Mg3Ga2O6 [R3m, #160], ε_biax = -2.4% in the (0001) plane; MACE-MPA-0 (machine-learned potential); energy relative to the unstrained cell: 12.38 meV/atom; mean in-plane stress, positive in tension: -7.476 GPa
Hf3Rh6Zn2Ga [Immm, #71], at a pressure of 15 GPa; r2SCAN+rVV10; density of states within about 0.4 eV of the Fermi level: 0.387 states/eV per atom
Al5N2P3 [R3m], on the lattice of Ga5N2P3; GW (G0W0@r2SCAN); computed band gap: 1.2 eV
AgCs2AlF6 [Fm-3m]; PBEsol; lowest optical phonon at the zone centre (negative if imaginary): 74.98 cm⁻¹; mean lattice thermal conductivity at 300 K: 1.402 W/(m K); mean lattice thermal conductivity at 300 K with a single isotope of each element: 1.402 W/(m K)
silver metaborate (AgBO2) [C2/m, #12]; PBEsol; volume: 12 Å³/atom
HfNb2Ti3N6 [P312, #149]; HSE06; formation energy: -1.3 eV/atom
Zr2Sn2PtS10 [P-3m1, #164], at a pressure of 1.5 GPa; LDA; computed smallest direct gap: 1.064 eV
RuIr3 [Pmmm, #47]; vdW-DF3-opt2; volume: 14 Å³/atom
TiCr5 [C2/m, #12], ε_biax = -1.6% in the (010) plane; TASK; density of states within about 0.2 eV of the Fermi level: 0.592 states/eV per atom
cassiterite (tin dioxide), ε_biax = +1.2% in the (110) plane; r2SCAN; volume: 12 Å³/atom [experiment: unstrained SnO2 (P42/mnm): volume = 11.91 Å³/atom (diffraction)]
Al4AuCu [I422, #97], cell parameters taken from Mg4AuCu; r2SCAN (remark: doubtful); density of states within about 0.2 eV of the Fermi level: 0.391 states/eV per atom
GaAl3N3As [Cm, #8], at a pressure of 8 GPa; SevenNet-0 (machine-learned potential); lowest optical phonon at the zone centre (negative if imaginary): 87.10 cm⁻¹
TiSn3C4 [R3m, #160]; r2SCAN; volume: 15 Å³/atom
NbCoSi2 [P4/nmm]; PBEsol; lowest optical phonon at the zone centre (negative if imaginary): 145.7 cm⁻¹
Ta2TiW3 [Cmmm, #65]; PBEsol; bulk modulus: 242 GPa
BaCuSiGe2 [I4mm]; TASK; computed band gap: 0.0 eV
GaAlB2P4 [Pm, #6]; MACE-MPA-0 (machine-learned potential); volume: 16 Å³/atom
CaNbNO2 [I4cm, #108]; HSE06; formation energy: -2.3 eV/atom
BaZnGa3 [I-4m2, #119]; LDA; density of states within about 0.2 eV of the Fermi level: 0.323 states/eV per atom
TaPd2Zn [Fmmm, #69]; PBEsol (remark: doubtful: it relaxed to a cell whose proportions differ from the given one's by over 8%); volume: 15 Å³/atom
LuAl2GaN4 [Pmm2]; PBEsol; bulk modulus: 172 GPa
Sn3GeSi2 [P-1, #2]; PET-MAD-S 1.6 (machine-learned potential); volume: 27 Å³/atom
MgLu2O4 [Cmce, #64]; optB88-vdW (remark: doubtful); hole mass (harmonic mean over directions): 2.214 m_e
Gd2BiO2 [I4/mmm], +2% biaxial strain in the (001) plane, other dimensions held; PBEsol (remark: without LO-TO splitting); highest zone-center phonon: 478 cm-1